DFT results

crystal	symmetry	functional	result	measured
SrBa2O3	Immm, No. 71	DD-RSH-CAM with spin-orbit coupling	calculated E_gap 4.82 eV	-
huntite-type yttrium aluminium borate	-	r²SCANh	volume 8.9 A^3/atom	volume = 9.03 Å³/atom (diffraction)
ZnSr2S3	Pnma, No. 62	r²SCAN+rVV10	net spin moment 0.00 μB/atom	-
caesium hexafluoronickelate(IV)	Fm-3m, No. 225	r2SCAN	compression modulus 20 GPa	-